First-principles data

Within DFT (PBEsol), GaSbP<sub>6</sub> [R3m, #160] (under +2% of biaxial strain in the (0001) plane (on the ordered crystal's own axes)) is found to have a cell parameter a of 7.413 Å and a c of 9.600 Å.
CoPt<sub>2</sub>NiSi<sub>4</sub> [Pm, #6] was studied in DFT (PBE), where its cell parameter a equals 5.327 Å, its b-axis lattice constant equals 3.475 Å and its c equals 5.902 Å.
Within DFT (r2SCAN), a silicon-for-arsenic substitution in ordered InP<sub>0.5</sub>As<sub>0.5</sub> [Pmn2<sub>1</sub>, #31] (1 in 8) is found to have a cell parameter a of 4.218 Å, a b-axis lattice constant of 7.359 Å, a c of 6.958 Å, a mean dopant–neighbour distance over the 4 closest atoms of 2.560 Å and a volumetric strain based on volume per atom of -0.196 %.
A cadmium-for-gallium substitution in CuPt-ordered Ga<sub>0.5</sub>Al<sub>0.5</sub>As [R3m, #160] (1 in 7) was studied in DFT (PBEsol), where its cell parameter a equals 4.020 Å, its c equals 19.82 Å, its mean dopant–neighbour distance over the 4 closest atoms equals 2.592 Å and its volumetric strain based on volume per atom equals 1.273 %.
Cr substituting for Fe in B2 CoFe [Pm-3m] (1 in 16) was studied in DFT (PBE), where its cell parameter a equals 2.848 Å, its mean dopant–neighbour distance over the 8 closest atoms equals 2.482 Å and its volumetric strain based on volume per atom equals 0.233 %.
A tin-for-indium substitution (site 2 of 2) in bixbyite indium(III) oxide (1 in 16) was studied in DFT (PBE), where its cell parameter a equals 10.32 Å, its mean dopant–neighbour distance over the 6 closest atoms equals 2.130 Å and its volumetric strain based on volume per atom equals 0.582 %.
Experimentally, K2Se (Fm-3m) has a = 7.692 Å (antifluorite). antifluorite potassium selenide [Fm-3m, #225] was studied in DFT (LDA), where its cell parameter a equals 7.466 Å.
A titanium-for-vanadium substitution in calcite-type vanadium borate [R-3c, #167] (1 in 8) was studied in DFT (PBEsol), where its cell parameter a equals 4.611 Å, its c equals 14.43 Å, its mean dopant–neighbour distance over the 6 closest atoms equals 2.001 Å and its volumetric strain based on volume per atom equals 0.715 %.
Within DFT (PBEsol), ordered Si<sub>1.5</sub>Ge<sub>0.5</sub>C [P3m1, #156] is found to have a cell parameter a of 3.273 Å and a c of 8.902 Å.
As substituting for O in Si2N2O [Cmc21] (1 in 6) was studied in DFT (PBE), where its cell parameter a equals 9.232 Å, its b-axis lattice constant equals 5.540 Å, its c equals 4.888 Å, its mean dopant–neighbour distance over the 2 closest atoms equals 2.293 Å and its volumetric strain based on volume per atom equals 2.659 %.
RuRhAl2 [P4/mmm] was studied in DFT (PBEsol), where its cell parameter a equals 2.971 Å, its c equals 5.951 Å, its ρ<sub>calc</sub> equals 8.154 g cm⁻³, its average nearest-neighbour interatomic distance equals 2.565 Å and its separation of the closest pair of atoms equals 2.556 Å.
Within DFT (r2SCAN), a phosphorus-for-boron substitution in hexagonal rhenium diboride (25% P) is found to have a cell parameter a of 3.023 Å, a c of 7.762 Å, a mean dopant–neighbour distance over the 3 closest atoms of 2.003 Å and a volumetric strain based on volume per atom of 12.38 %.
Measurements on CdTeMoO6 (P-421m) find a = 5.284, c = 9.059 Å (diffraction) and a density of 5.59 g/cm³ (tetragonal, directly measured density). Within PBE+D3(BJ), CdTeMoO6 [P-421m] is found to have a cell parameter a of 5.280 Å, a c of 9.077 Å, a ρ<sub>calc</sub> of 5.670 g cm⁻³, an average nearest-neighbour interatomic distance of 1.867 Å and an avg. interlayer spacing of 9.077 Å.
Ga substituting for Si (site 3 of 5) in SnSi5 [P3m1] (1 in 20) was studied in DFT (PBE), where its cell parameter a equals 3.991 Å, its c equals 9.926 Å, its mean dopant–neighbour distance over the 4 closest atoms equals 2.422 Å and its volumetric strain based on volume per atom equals 0.341 %.
Within PBE+D3(BJ), Bi5SbSeTe8 [P1] is found to have a cell parameter a of 4.342 Å, a b-axis lattice constant of 10.35 Å and a c of 11.47 Å.
Within PBE+D3(BJ), a bismuth-for-selenium substitution in ordered SnS<sub>1.5</sub>Se<sub>0.5</sub> [P3m1, #156] (1 in 4) is found to have a cell parameter a of 3.686 Å, a c of 12.02 Å, a mean dopant–neighbour distance over the 3 closest atoms of 3.067 Å and a volumetric strain based on volume per atom of 1.190 %.